DFT results

intermetallic Mo2Pd5Ir in Amm2, no. 38, +2.25% shear strain between [100] and [001]
functional: PBEsol
density of states N(E) averaged over approximately EF ± 0.2 eV: 0.781 states/eV per atom
strain energy Es: 1.830 meV per atom
shear stress: 1.803 GPa

InGaZnO4 in R3m, +1.5% shear strain between [0001] and [11-20]
functional: PBEsol
strain energy Es: 0.492 meV per atom
shear stress: 0.902 GPa

Ge4 Pb1 Sn1 in P3m1, no. 156
functional: LDA
density of states N(E) averaged over approximately EF ± 0.2 eV: 0.132 states/eV per atom

intermetallic Ti4In3 in P6/mmm, no. 191
functional: optB88-vdW
calculated band gap: 0.00 eV

Cd6HfO8 (cadmium hafnium oxide) in Fm-3m, no. 225
functional: r²SCAN
remark: doubtful
static dielectric constant ε0: 15.5

LiAuP2 (lithium gold phosphide) in Cm, no. 8
functional: AM05
E_f: -0.31 eV per atom

Ga3 In2 N3 Sb2 in R3m, no. 160
functional: SOGGA
cell volume per atom: 17.8 Å3/atom

HgWO4 (mercury(II) tungstate) in I4_1/a, no. 88
functional: PBEsol
reciprocal of the direction-averaged inverse hole effective mass: 2.117 mₑ
C11: 121.2 GPa
C12: 82.17 GPa
C13: 81.58 GPa
C33: 126.6 GPa

intermetallic La3Ag2Al in P-3m1, no. 164
functional: GAM
remark: doubtful: it includes the strain energy of another functional's geometry
E_f: -0.11 eV per atom

Mg2C3 (magnesium sesquicarbide) in Pnnm, no. 58, -2.4% biaxial strain in the (001) plane
functional: BEEF-vdW
strain energy Es: 9.318 meV per atom
mean in-plane stress σ∥ (positive = tensile): -4.737 GPa

intermetallic HfZr4Ga in P4/mmm, no. 123
functional: PET-MAD-S 1.6 (machine-learned potential)
remark: without LO-TO splitting
highest-frequency Γ mode without LO–TO splitting: 188 cm-1

LaPdNiP2 (lanthanum palladium nickel phosphide) in I-4m2, no. 119
functional: PBEsol+DMFT
maximum long-time d-shell magnetic moment in the paramagnetic phase: 0.047 μ_B
largest instantaneous d-shell magnetic moment: 0.966 μ_B
quasiparticle mass enhancement factor m*/mb: 1.144

BiSbO4 (bismuth antimonate) in I4_1/a, no. 88
functional: RPA@r2SCAN
E_f: -1.41 eV per atom

Na2 P1 Rb1 S4 in I-42m, no. 121
functional: r²SCAN
cell volume per atom: 25.9 Å3/atom

A15 Mo3Ga in Pm-3n
functional: PET-OMAD-S (machine-learned potential)
ν_VRH: 0.275
longitudinal wave speed cL in a polycrystal: 6.267 km/s
transverse wave speed cT in a polycrystalline solid: 3.492 km/s
Debye temperature (elastic): 471.5 K

LaCoAs (lanthanum cobalt arsenide) in I4_1md, no. 109
functional: SevenNet-l3i5 (machine-learned potential)
lowest zone-centre optic mode frequency (negative when imaginary): 36.89 cm-1

Ba2SnPbO6 (barium tin lead oxide) in C2/m, no. 12, +2% uniaxial strain along [100]
functional: PBEsol
lowest zone-centre optic mode frequency (negative when imaginary): 33.58 cm-1

MgZn2Te3 (magnesium zinc telluride) in Cmc2_1, no. 36
functional: HSE06
E_f: -0.75 eV per atom

BeCdSn2Bi4 in I-4
functional: PBEsol
lowest zone-centre optic mode frequency (negative when imaginary): 26.73 cm-1

intermetallic V4Rh in I4/m, no. 87
functional: r²SCAN
lowest zone-centre optic mode frequency (negative when imaginary): 173.3 cm-1

Ir2AgAuSn8 in I4/mmm, +2.25% shear strain between [001] and [100]
functional: MACE-MPA-0 (machine-learned potential)
lowest zone-centre optic mode frequency (negative when imaginary): 54.15 cm-1

InAl2N3 (indium aluminum nitride) in I-4m2, no. 119
functional: HSE06
calculated direct band gap: 2.971 eV

Ca2Cu2AsSb in P-6m2, +1.2% biaxial strain in the (10-10) plane
functional: r²SCAN
lowest zone-centre optic mode frequency (negative when imaginary): 67.04 cm-1

Sr3CuAg2As3 in R32, at 6 GPa
functional: PBEsol
calculated band gap: 0.00 eV

Br6 Ca1 Sb1 Tl1 in P312, no. 149
functional: PBEsol
C33: 13.72 GPa
C44: 6.78 GPa
maximum zone-centre vibrational frequency of the computational cell: 203.9 cm-1
ν_VRH: 0.346
longitudinal wave speed cL in a polycrystal: 2.231 km/s
transverse wave speed cT in a polycrystalline solid: 1.081 km/s

GaAs (gallium(III) arsenide) in P4/nmm, no. 129
functional: r2SCAN+rVV10
remark: doubtful: it relaxed to a cell whose proportions differ from the given one's by over 8%; without LO-TO splitting
highest-frequency Γ mode without LO–TO splitting: 270 cm-1
measured: GaAs (F-43m): highest zone-centre phonon 267.5 cm⁻¹ (zone-centre TO phonon)

YScCu2Ga2 in P-3m1
functional: PBEsol
C33: 145.5 GPa
C44: 52.43 GPa
isotropically averaged Drude plasma energy: 4.072 eV
in-plane Drude plasma frequency: 4.069 eV
c-axis unscreened plasma energy: 4.078 eV
orientationally averaged ρλ figure of merit: 15.80 10⁻¹⁶ Ω m²

intermetallic NbSn in P2_13, no. 198
functional: HSE06
cell volume per atom: 19.9 Å3/atom

wurtsalt ZnZrN2 in P3m1, at 5 GPa
functional: PBEsol
remark: without LO-TO splitting
highest-frequency Γ mode without LO–TO splitting: 704 cm-1

Ag1 B1 Ge1 O4 in I-4, no. 82
functional: PBEsol
VRH shear modulus G: 38.65 GPa
VRH-averaged elastic modulus E: 105.0 GPa
C11: 190.8 GPa
C12: 83.95 GPa
C13: 103.7 GPa

Al1 As2 B2 P1 in Imm2, no. 44, +2% uniaxial strain along [010], other dimensions held
functional: HSE06
calculated band gap: 1.40 eV

intermetallic Mg6IrPd2 in P-3m1, no. 164
functional: r²SCAN
crystallographic density Dx: 5.930 g/cm³
average nearest-neighbor distance: 2.668 angstrom
lattice constant a: 4.556 angstrom
c-axis lattice parameter: 8.581 angstrom
avg. NN distance at the Pd site (14 neighbors): 2.989 angstrom